DFT results

* Ge2 N2 O1 (space group C2/m): hybrid DFT (HSE06) calculated band gap 2.0 eV
* 3C-SiC (space group F-43m), ε_biax = -1% in the (111) plane: DFT (PBEsol) strain-induced change in total energy 3.959 meV atom⁻¹, direction-averaged in-plane stress σip (positive for tension) -6.170 GPa
* Ga12 Lu4 Mn1 (space group Im-3m): DFT (PBE) lattice constant a 8.532 angstrom
* Ge3 Mo1 (space group Pm-3n): PET-OMat-S (machine-learned potential) polycrystalline shear modulus in the Voigt-Reuss-Hill approximation 60.52 GPa, Hill-averaged Young's modulus 155.2 GPa, C11 227.5 GPa, C12 64.64 GPa, C44 49.54 GPa, Poisson's ratio from the Hill-averaged bulk and shear moduli 0.282
* Cu2 In1 O4 Sc1 (space group P-31m), [0001] axis strained uniaxially by +3%: GLLB-SC calculated smallest direct gap 2.495 eV
* Ag3 As1 Li3 N1 (space group P3m1): DFT (r2SCAN) DOS near EF (about ±0.2 eV) 0.089 states/eV per atom
* C1 N3 Ta2 Ti2 (space group Cm): LAK DOS near EF (about ±0.2 eV) 0.469 states/eV per atom
* orthorhombic NdNiO3: PBE+U lattice constant a 5.518 angstrom, length of lattice vector b 7.719 angstrom, unit-cell edge length c 5.425 angstrom [expt.: a = 5.38, b = 7.606, c = 5.388 Å (diffraction, on the paper's own axes)]
* O3 Pb1 Zr1 (space group P4mm), ε_biax = +1.2% in the (100) plane: DFT (r2SCAN) (remark: doubtful) harmonic mean of the directional hole effective masses 0.607 m₀
* N1 V2 (space group I41/amd): PET-MAD-S 1.6 (machine-learned potential) C44 100.4 GPa
* Cl1 F1 Li2 (space group P4/mmm): DFT (PBEsol) (remark: doubtful) harmonic mean of the directional hole effective masses 0.934 m₀
* Ge2BiAsTe5 (space group P3m1): DFT (LDA) calculated smallest direct gap 0.401 eV
* Ge1 N4 O2 Pb1 Si2 (space group P1): DFT (PBE) mean atomic volume 14 Å3/atom
* double perovskite LiLa2TaO6: DFT (PBE) electron band mass 2.16 m₀
* O6 Sr1 V3 (space group R3m): PBE+U mean atomic volume 11 Å3/atom
* Al2 Ga1 N4 Sc1 (space group P-42m): PET-OMAD-S (machine-learned potential) formation enthalpy -1.3 eV per atom
* Ca1 O6 Sr1 Ti2 (space group Cmcm): DFT (PBE) lattice constant a 7.787 angstrom, length of lattice vector b 7.798 angstrom, unit-cell edge length c 7.811 angstrom, crystallographic density Dx 4.473 g/cc, average nearest-neighbor distance 2.081 angstrom, smallest first-neighbour distance of oxygen 1.962 angstrom
* Ba1 Mn3 O12 Sn4 (space group Im-3): DFT (r2SCAN) magnetic moment per atom 0.2 Bohr magnetons per atom
* BaTiO3 (space group C2221), +0.5% uniaxial strain along [001]: PET-OMat-S (machine-learned potential) strain-induced change in total energy 0.243 meV atom⁻¹, stress along the uniaxial loading direction (positive for tension) 1.114 GPa
* N3 Nb2 Ta1 (space group R32): PET-MAD-S 1.6 (machine-learned potential) minimum optical phonon frequency ω_min at the Γ point (imaginary modes negative) 218.5 cm^-1
* C3 Hf1 N3 Ti5 (space group Cm), ε_biax = +1.2% in the (100) plane: DFT (PBEsol) mean atomic volume 10 Å3/atom
* B1 Na1 Se2 (space group Amm2): DFT (PBE) formation enthalpy -0.4 eV per atom
* Cd1 Mg1 Se1 Te1 (space group Pmm2): DFT (PBEsol) formation enthalpy -0.7 eV per atom
* RuCoSn2 (space group P21), -0.5% biaxial strain in the (010) plane: SevenNet-0 (machine-learned potential) mean atomic volume 17 Å3/atom
* ordered WSe0.25S1.75 (space group Cm), ε_biax = -3% in the (100) plane: PET-OMat-S+D3(BJ) (machine-learned potential) strain-induced change in total energy 28.63 meV atom⁻¹, direction-averaged in-plane stress σip (positive for tension) -8.973 GPa
* TiPtSe4 (space group P-3m1), -1% biaxial strain in the (0001) plane: rev-vdW-DF2 lattice constant a 3.622 angstrom, unit-cell edge length c 11.26 angstrom, crystallographic density Dx 7.251 g/cc, average nearest-neighbor distance 2.542 angstrom, smallest first-neighbour distance of selenium 2.506 angstrom, distance from Se to its farthest first-shell neighbor 2.578 angstrom
* Al1 Au2 Sn1 (space group P-6m2), -2.25% strain along [0001], no Poisson relaxation: DFT (PBEsol) minimum optical phonon frequency ω_min at the Γ point (imaginary modes negative) 48.62 cm^-1
* ordered ZnSe0.5Te0.5 (space group P3m1), ε_biax = +2% in the (0001) plane: DFT (PBEsol) lattice constant a 4.209 angstrom, unit-cell edge length c 6.707 angstrom, crystallographic density Dx 5.443 g/cc, average nearest-neighbor distance 2.506 angstrom, smallest first-neighbour distance of tellurium 2.601 angstrom, distance from Te to its farthest first-shell neighbor 2.629 angstrom
* zinc-blende FeO: DFT (PBE) (remark: not the ground state) mean atomic volume 12 Å3/atom [expt.: FeO (R-3m): volume = 10.05 Å³/atom (10 K, diffraction)]
* Ga1 N3 Sc1 Y1 (space group Imm2), under 15 GPa pressure: DFT (PBEsol) distance from Sc to its farthest first-shell neighbor 2.278 angstrom, relative volume change -6.630 %
* Al1 In1 N5 Sc3 (space group R3m), (0001)-plane biaxial strain: +3.6%, cell clamped out of plane: DFT (LDA) average nearest-neighbor distance 2.233 angstrom, smallest first-neighbour distance of nitrogen 2.180 angstrom, distance from N to its farthest first-shell neighbor 2.316 angstrom
* Al2 Ga1 In1 O6 (space group R3), ε_biax = +0.8% in the (0001) plane: DFT (PBE) (remark: doubtful) harmonic mean of the directional hole effective masses 3.772 m₀